* CGe [P63/mmc], -3.6% uniaxial deformation along [0001]: r2SCAN+rVV10 (remark: without LO-TO splitting) highest optical phonon frequency at Γ 869 cm⁻¹
* FeGa4Ge2Sc2 [I4/mmm]: HISS calculated band gap 0.00 eV
* GeH2Sr3 [Cmcm]: ωB97X calculated band gap 4.41 eV
* Pt3S4Se6Ti2 [P3m1], under 2 GPa pressure: rev-vdW-DF2 density of electronic states g(E) within roughly 0.4 eV on either side of the Fermi level 0.392 states/eV per atom
* Ba2Y2O5 [C2/m]: DFT (LDA) (remark: doubtful: it includes the strain energy of another functional's geometry) E_form -3.41 eV per atom
* AlPt2 [Pmma], -2% isotropic strain within the (100) plane: MACE-MPA-0 (machine-learned potential) volume 14.7 Å^3/atom
* MoNb2O6 [P3]: r2SCAN-L (remark: doubtful: it includes the strain energy of another functional's geometry) configurational energy relative to the ordered P-31m structure containing 67% unlike pairs -52.30 meV/atom
* TaTi4W5 [P4/mmm]: DFT-PBEsol volume 15.7 Å^3/atom
* Ge2LaMnPd [I-4m2], 120° spiral spin structure: WC (remark: doubtful) E − E(FM start) 21.48 meV per Mn atom
* AlNb6Sn [Pm-3]: DFT-PBEsol calculated band gap 0.00 eV
* C4MoSi2Ta [P3m1], P3m1 atomic arrangement with 40% mixed pairs: PBEsol+DMFT maximum long-time d-shell magnetic moment in the paramagnetic phase 0.201 μ_B, largest instantaneous d-shell magnetic moment 1.762 μ_B, mass enhancement factor 1.081
* As3Ge4In4S4Sb [R3m]: MS0 density of electronic states g(E) within roughly 0.4 eV on either side of the Fermi level 0.056 states/eV per atom
* C10H24P2O4 [C2/m]: rVV10 (remark: doubtful: the cell may not be fully relaxed) cell length a 12.32 Å, c-axis lattice parameter 7.989 Å, conventional unit-cell parameter β 118.9 degrees
* Pb5S2Se2Te [C2/m]: evGW0@r2SCAN calculated band gap 0.78 eV
* Sn2Ti [Fddd]: DFT-PBEsol density of electronic states g(E) within roughly 0.4 eV on either side of the Fermi level 0.756 states/eV per atom, shear modulus (VRH average) 38.57 GPa, E_Hill 99.93 GPa, νH 0.295, polycrystalline P-wave velocity 4.266 km/s, aggregate shear-wave velocity VS 2.299 km/s
* CoFe10Pd [P-1]: PET-OMat-S (machine-learned potential) volume 12.0 Å^3/atom
* AsCu3S4 [P-43m]: BEEF-vdW volume 19.3 Å^3/atom [lab value: AsCu3S4 (Pmn21): volume = 18.27 Å³/atom (diffraction)]
* GeMgO6Sc2 [R3], at the lattice parameters of MgSc2HfO6: hybrid DFT (HSE06) calculated direct band gap 5.508 eV
* SnTe4Y2 [P-1], ordered variant in P-1: hybrid DFT (HSE06) density 5.484 g cm⁻³, ⟨dNN⟩ 3.024 Å, cell length a 8.302 Å, lattice parameter b 8.437 Å, c-axis lattice parameter 8.888 Å
* C4H6Cl10Ge4 [P-1]: GW (G₀W₀@PBE) calculated band gap 6.56 eV
* 3R-CNb2S2: rev-vdW-DF2 E_form -1.05 eV per atom
* Co4MoTi5 [P4/mmm], +0.75% isotropic strain within the (001) plane: EAM (force field) volume 14.8 Å^3/atom
* LiSbSe4Zn2 [I-42m]: r2SCANh calculated direct band gap 1.955 eV
* Na2MgZrSeS3 [Pm]: DFT-PBEsol mean distance between the sodium site and the 6 closest atoms 2.877 Å
* Co8Nb2TaW [P3m1]: hybrid DFT (HSE06) volume 12.1 Å^3/atom
* GdCuF6 [R-3m]: hybrid DFT (HSE06) net magnetic moment μ 1.12 μB per atom
* Ru2SiGe [P21]: r2SCAN+SOC volume 13.7 Å^3/atom
* C3MoTaTi [P3m1]: MACE-MPA-0 (machine-learned potential) shear modulus (VRH average) 191.8 GPa, E_Hill 479.9 GPa, single-crystal elastic constant C11 552.7 GPa, single-crystal elastic constant C12 181.7 GPa, single-crystal elastic constant C13 216.0 GPa, single-crystal elastic constant C33 555.4 GPa
* HfO8Ti3 [Cm]: DFT (r2SCAN) cell length a 10.54 Å, lattice parameter b 3.845 Å, c-axis lattice parameter 7.657 Å, density 5.164 g cm⁻³, ⟨dNN⟩ 1.943 Å, conventional unit-cell parameter β 111.1 degrees
* ZrNiGe [P4/nmm]: MACE-MPA-0 (machine-learned potential) volume 16.1 Å^3/atom
* CdY [Pm-3m]: optB88-vdW volume 26.2 Å^3/atom [lab value: volume = 25.72 Å³/atom (diffraction)]
* LuNb2ScSi2 [Ima2]: DFT-PBEsol volume 18.6 Å^3/atom